TPSS predicts that hexagonal TaNiGa intermetallic [P-62m, #189] has a density of states N(E) averaged over approximately E_F ± 0.2 eV of 0.471 states/eV per atom.
LAK gives trigonal NbS4Se2Sn2 [P3m1, #156] (on the lattice of NbMo2S4Se2) a density of states N(E) averaged over approximately E_F ± 0.2 eV of 0.288 states/eV per atom.
r²SCAN+D3(BJ)-ATM gives tetragonal ScRuZn5 intermetallic [P4/mmm, #123] (+2.4% biaxial strain in the (001) plane) a density of states N(E) averaged over approximately E_F ± 0.2 eV of 0.580 states/eV per atom, a strain energy per atom of 4.021 meV per atom and a mean in-plane normal stress in the tension-positive convention of 1.628 GPa.
rev-vdW-DF2 gives trigonal MoSSe3Ta [P3m1, #156] a density of states N(E) averaged over approximately E_F ± 0.2 eV of 0.481 states/eV per atom.
r2SCAN predicts that tetragonal barium cadmium bismuth bromide BaCdBiBr [P4/nmm, #129] has a density of states N(E) averaged over approximately E_F ± 0.2 eV of 0.108 states/eV per atom.
PBEsol+SOC gives VCu2 [Immm] a density of states N(E) averaged over approximately E_F ± 0.2 eV of 0.698 states/eV per atom.
OFR2 predicts that MoC [P-6m2] (on the lattice of VC) has a density of states N(E) averaged over approximately E_F ± 0.2 eV of 0.192 states/eV per atom and a mean Fermi velocity ⟨v_F⟩ of 6.567 10⁵ m/s.
PBEsol predicts that orthorhombic Ba3Sb2Si2 [Immm, #71] has a density of states N(E) averaged over approximately E_F ± 0.2 eV of 0.668 states/eV per atom.
r2SCAN gives NiFe3O6 [Cmmm] (-1.5% uniaxial strain along [001]) a density of states N(E) averaged over approximately E_F ± 0.2 eV of 0.183 states/eV per atom, a spin polarization P close to the Fermi level of -40.16 %, a largest on-site spin moment of 3.894 μB, a strain energy per atom of 2.025 meV per atom and a uniaxial stress (tension positive) of -4.100 GPa.
TPSS predicts that YPd2 [Fd-3m] has a density of states N(E) averaged over approximately E_F ± 0.2 eV of 0.498 states/eV per atom.
LDA predicts that hexagonal tantalum molybdenum sulfide TaMoS4 [P-6m2, #187] has a density of states N(E) averaged over approximately E_F ± 0.2 eV of 0.408 states/eV per atom.
HSE06 gives Pu4SeS3 [Pm-3m] (+2.4% biaxial strain in the (001) plane) a density of states N(E) averaged over approximately E_F ± 0.2 eV of 0.360 states/eV per atom, a spin polarization P close to the Fermi level of 59.62 % and a largest on-site spin moment of 5.155 μB.
PBEsol gives tetragonal lead cadmium sulfide PbCdS2 [P4/mmm, #123] a density of states N(E) averaged over approximately E_F ± 0.2 eV of 0.144 states/eV per atom.
PBEsol predicts that tetragonal zirconium tungsten cobalt silicide ZrWCoSi2 [I-4m2, #119] (+3% biaxial strain in the (001) plane) has a density of states N(E) averaged over approximately E_F ± 0.2 eV of 1.009 states/eV per atom, a spin polarization P close to the Fermi level of -30.86 %, a largest on-site spin moment of 0.606 μB, a strain energy per atom of 17.08 meV per atom and a mean in-plane normal stress in the tension-positive convention of 5.365 GPa.
PBEsol gives CeLi2In [P4/mmm] (+3% shear strain between [001] and [100]) a density of states N(E) averaged over approximately E_F ± 0.2 eV of 1.511 states/eV per atom, a mean Fermi velocity ⟨v_F⟩ of 2.071 10⁵ m/s, a strain energy per atom of 1.867 meV per atom and a shear stress component of 0.972 GPa.
r2SCAN predicts that monoclinic Co2NiCu3Sn2 intermetallic [Pm, #6] (+1% uniaxial strain along [001]) has a density of states N(E) averaged over approximately E_F ± 0.2 eV of 0.546 states/eV per atom, a spin polarization P close to the Fermi level of -30.55 % and a largest on-site spin moment of 1.606 μB.
r2SCAN predicts that hexagonal SrAg3Al2 intermetallic [P6/mmm, #191] (+3% uniaxial strain along [0001], other dimensions held) has a density of states N(E) averaged over approximately E_F ± 0.2 eV of 0.435 states/eV per atom and a uniaxial stress (tension positive) of 3.575 GPa.
PBEsol predicts that SnAu2SbBi2 [Cm] has a density of states N(E) averaged over approximately E_F ± 0.2 eV of 0.324 states/eV per atom.
r2SCAN predicts that orthorhombic V4Pd3Pt intermetallic [Fmm2, #42] has a density of states N(E) averaged over approximately E_F ± 0.2 eV of 1.158 states/eV per atom.
In the lab, EuCuAs (hexagonal BeZrSi-type, P63/mmc) shows an ordered moment of 6.95 μB (for Eu, 1.5 K, powder neutron diffraction). BEEF-vdW gives EuCuAs [P4/nmm] a density of states N(E) averaged over approximately E_F ± 0.2 eV of 0.896 states/eV per atom, a spin polarization P close to the Fermi level of 93.76 % and a largest on-site spin moment of 6.607 μB.
r2SCAN gives rhombohedral iron zinc lead oxide FeZnPb2O6 [R3, #146] a density of states N(E) averaged over approximately E_F ± 0.2 eV of 0.181 states/eV per atom, a spin polarization P close to the Fermi level of -82.54 % and a largest on-site spin moment of 3.977 μB.
r²SCAN+rVV10 gives trigonal titanium nickel silicide TiNi2Si6 [P-3m1, #164] (-3% biaxial strain in the (0001) plane, other dimensions held) a density of states N(E) averaged over approximately E_F ± 0.2 eV of 0.322 states/eV per atom.
HSE06 gives tetragonal Hf8Cr intermetallic [I4/mmm, #139] (on the lattice of Nb8Cr) a density of states N(E) averaged over approximately E_F ± 0.2 eV of 0.993 states/eV per atom.
HSE06 gives tetragonal strontium manganese silicide SrMnSi [P4/nmm, #129] a density of states N(E) averaged over approximately E_F ± 0.2 eV of 0.420 states/eV per atom, a spin polarization P close to the Fermi level of 0.02 % and a largest on-site spin moment of 3.542 μB.